Simulation summary

GGA-PBE run on Ce₂ZrO₆(101̄0) surface [P3̄m1], film thickness 13.2 Å finished: γ_surf = 1.13 J m⁻²
PBE0@PBE run on CdBiO₂Cl [P2₁/m], 2D form, 1L finished: calculated E_gap = 5.02 eV
MACE-MPA-0 (machine-learned potential) run on GaAl₂P₂As [Cm] finished: volume per atom = 21.6 Å3/atom
GGA-PBEsol run on CsIO3 [R3m], neutral I interstitial, 35-atom cell finished: total magnetization of the cell = 1 μB, largest atomic spin magnetic moment = 0.328 μB
AM05 run on Hf₄Zr₂TiIrSi₈ [Pm] (remark: doubtful: it includes the strain energy of another functional's geometry) finished: energy of mixing ΔE_mix (reference states: Hf₄Ti₃IrSi₈ and Hf₄Zr₃IrSi₈, both in space group Pm) = 8.554 meV atom⁻¹
GGA-PBEsol run on ZrTaC₂(112̄0) surface [R3̄m], film thickness 9.6 Å finished: average nearest-neighbour interatomic distance = 2.170 Å, film thickness t from the outermost nuclear positions = 7.944 Å, closest atom–atom distance = 2.066 Å
SevenNet-l3i5 (machine-learned potential) run on Mg2SnGeO4 [Pm] (remark: doubtful: the cell and its end members may not have kept one structure) finished: energy of mixing ΔE_mix (reference states: MgSnO₂ and MgGeO₂, both in space group P21/m) = 9.112 meV atom⁻¹
PET-OMAD-S (machine-learned potential) run on MgZnSe2 [P3m1], (11-20) surface, 10.2 Å film finished: γ_surf = 0.37 J m⁻²
HSE06@PBE run on ordered GeS₀.₅Se₀.₅ [Pmc2₁], 2D form, 4 layers thick finished: calculated minimum direct band gap = 1.492 eV; vs observed: bulk GeS0.5Se0.5 (alloy, Pnma): smallest direct gap 1.38 eV (polarised absorption and photoreflectance)
PBE0 run on Hf₄Ti₂SiGeO₁₆ [P4̄m2], neutral Ti-on-Hf antisite (Ti_Hf) (site 1 of 3), supercell of 24 atoms finished: calculated largest spacing between adjacent energy levels near the Fermi level = 4.783 eV, calculated E_gap (HOMO-LUMO) = 4.783 eV
PBE0 run on ScPb₂NbO₆ [Amm2] finished: calculated largest spacing between adjacent energy levels near the Fermi level = 4.582 eV, calculated E_gap (HOMO-LUMO) = 4.582 eV; vs observed: ScPb2NbO6 (alloy, Pm-3m): band gap 3.2 eV (optical absorption edge)
PBE+D3(BJ) run on Mn₂FeO₆ [Cmce] (remark: not the ground state) finished: net spin moment = 0.89 μB/atom
GGA-PBEsol run on YScTa₂O₈ [P2] finished: unit-cell parameter a = 4.961 Å, unit-cell parameter b = 5.651 Å, length of lattice vector c = 5.178 Å, mass per unit volume = 7.149 g/cm3, average nearest-neighbour interatomic distance = 1.965 Å, angle between the a and c axes of the conventional cell = 93.41 degrees
GGA-PBE run on NiCuSe₂S₂(110) surface [P2/m], film thickness 8.7 Å (remark: doubtful: it includes the strain energy of another functional's geometry) finished: γ_surf = 0.15 J m⁻²
PBE+D3(BJ) run on WSeTe [R3m], sheet, 3 layers finished: energy of cleavage = 0.67 J m⁻²
GGA-PBE run on Li₃Bi(0001) surface [P6₃/mmc], film thickness 4.2 Å finished: calculated minimum direct band gap = 0.955 eV
GGA-PBEsol run on NaLaZn3CdP4 [Pm] finished: mass per unit volume = 4.976 g/cm3, average nearest-neighbour interatomic distance = 2.523 Å, unit-cell parameter a = 6.908 Å, unit-cell parameter b = 4.098 Å, length of lattice vector c = 7.006 Å, angle between the a and c axes of the conventional cell = 90.24 degrees
r²SCAN run on RuNiSi [Pm], neutral vacant Ni site (Va_Ni) (site 3 of 4), supercell of 24 atoms finished: average DOS within approximately ±0.4 eV of the Fermi level = 0.647 states/eV per atom
PBE+rVV10L run on rhombohedral MoS₂, 2D form, 2 layers thick finished: energy of cleavage = 0.33 J m⁻²
GGA-PBE run on alpha-NaHg(001) surface, film thickness 10.7 Å finished: average DOS within approximately ±0.2 eV of the Fermi level = 0.385 states/eV per atom
rev-vdW-DF2 run on TaWSe₄ [P6̄m2], neutral vacant Ta site (Va_Ta), 24-atom host supercell, chemical potentials taken from the elemental phases finished: defect formation enthalpy ΔH_f = 3.72 eV
r²SCAN run on fcc Co(001) surface, film thickness 8.7 Å finished: net spin moment = 1.86 μB/atom
GGA-PBEsol run on MgVF₅ [C2/c] finished: volume per atom = 12.3 Å3/atom
RPBE+D3 run on In₂AlP₂As [P3m1], substitutional Se impurity at the P site (Se_P) (next to 3 Al and 1 In), site fraction 1/8 (remark: doubtful: it includes the strain energy of another functional's geometry) finished: substitutional energy = 0.34 eV
LAK run on Hf₂SnSiO₈ [I4̄m2] finished: volume per atom = 12.0 Å3/atom
AM05 run on B2 RuAl [Pm3̄m] finished: heat of formation = -0.61 eV atom⁻¹; vs observed: formation enthalpy -120 kJ/mol
LDA run on TaSi [Fm3̄m] finished: average DOS within approximately ±0.4 eV of the Fermi level = 0.627 states/eV per atom
r²SCAN run on ordered AlAs₀.₂₅Sb₀.₇₅ [Amm2], substitutional Pb impurity at the Al site (Pb_Al) (next to 4 Sb), site fraction 1/16 finished: calculated largest spacing between adjacent energy levels near the Fermi level = 0.585 eV, calculated E_gap (HOMO-LUMO) = 0.000 eV
r2SCAN+rVV10 run on Ruddlesden–Popper KLaTiO₄(100) surface, film thickness 7.6 Å finished: γ_surf = 1.08 J m⁻²
GGA-PBEsol run on HfTiS2Se2, In substituting for Hf in a sheet, 25% In finished: electron work function = 5.84 eV
GGA-PBE run on Na12Au2CuAgO8 [Amm2] finished: polycrystalline shear modulus in the Voigt-Reuss-Hill approximation = 15.30 GPa, isotropic Young's modulus in the Voigt–Reuss–Hill (VRH) scheme = 40.53 GPa, frequency of the highest optical mode at Γ in the computed cell = 609.5 1/cm, energy of mixing ΔE_mix (reference states: Na₆AuCuO₄ and Na₆AuAgO₄, both in space group Cmmm) = 1.072 meV atom⁻¹
GGA-PBE run on ordered Si₀.₅Ge₂.₅N₄ [Pm] finished: frequency of the highest optical mode at Γ in the computed cell = 912.6 1/cm, energy of mixing ΔE_mix (reference states: Si₃N₄ and Ge₃N₄, both in space group P63/m) = 10.69 meV atom⁻¹